{"compound": "CuNiTh2", "space_group": "Fm-3m, no. 225", "method": "r2SCAN", "net spin moment [Bohr magnetons per atom]": 0.0}
{"compound": "BaScSnS", "space_group": "Cmcm", "method": "r2SCAN", "net spin moment [Bohr magnetons per atom]": 0.0}
{"compound": "Mg in Al9Ga27N36", "method": "VASP (PBE+U)", "defect level position above Ev [eV]": 0.3950, "log₁₀ Cp [cm³/s]": -4.51, "deep-level transient spectroscopy (DLTS) peak temperature [K]": 158, "radiative electron capture rate constant [10⁻¹³ cm³/s]": 0.695}
{"compound": "Mg3O4Rb2", "space_group": "Ibam, no. 72", "method": "r2SCAN", "mean atomic volume [Å^3/atom]": 16}
{"compound": "Ac2MgNi2", "space_group": "P4/mbm", "system": "(201) surface", "method": "RPBE", "DFT-RPBE adsorption energy E_ads of H [eV]": -0.32}
{"compound": "Ca2N2Zn", "space_group": "I4/mmm, no. 139", "method": "r2SCAN", "mean atomic volume [Å^3/atom]": 16, "lab value": "volume 16.26 Å³/atom (diffraction)"}
{"compound": "B2Ir3Zn", "space_group": "P4_2/mmc, no. 131", "method": "r2SCAN", "enthalpy of formation [eV per atom]": -0.3}
{"compound": "CaHN", "space_group": "Pnma, no. 62", "method": "r2SCAN", "enthalpy of formation [eV per atom]": -0.9}
{"compound": "BLaPt2", "space_group": "P6_222, no. 180", "method": "r2SCAN+rVV10", "net spin moment [Bohr magnetons per atom]": 0.0}
{"compound": "BaMgPt", "space_group": "P4/nmm, no. 129", "method": "r2SCAN+rVV10", "mean atomic volume [Å^3/atom]": 26}
{"compound": "ZrO2 (monoclinic) defect structure 949988 (atoms added: 1 Nb, atoms removed: 1 O and 1 Zr, charge: +1)", "method": "Our DFT code (PBEsol)", "energy relative to the starting structure [eV]": -0.38}
{"compound": "SnO2 with Al impurities at 10^17 cm⁻³, grown at 1100 °C under conditions corresponding to 1 on a scale from anion-poor (0) to anion-rich (1)", "method": "HSE (33% exact exchange) with charged-cell correction", "acceptor binding energy [eV]": 1.19}
{"compound": "BrNZr (0001)", "space_group": "R-3m, no. 166", "method": "r2SCAN+rVV10", "surface energy σ [J m-2]": 0.1}
{"compound": "tetradymite-type Hf2PTe2", "space_group": "R-3m", "system": "(0001) surface", "method": "r2SCAN", "surface energy σ [J m-2]": 0.0}
{"compound": "Cs3LaAsO3(AsO4)", "space_group": "P3m1", "method": "r2SCAN", "calculated E_gap [eV]": 4.3}
{"compound": "BPd5", "space_group": "Cmcm, no. 63", "method": "r2SCAN", "crystallographic density Dx [g/cm3]": 11.09, "cohesive energy [eV per atom]": 4.62, "DOS at EF [per eV per atom]": 0.528}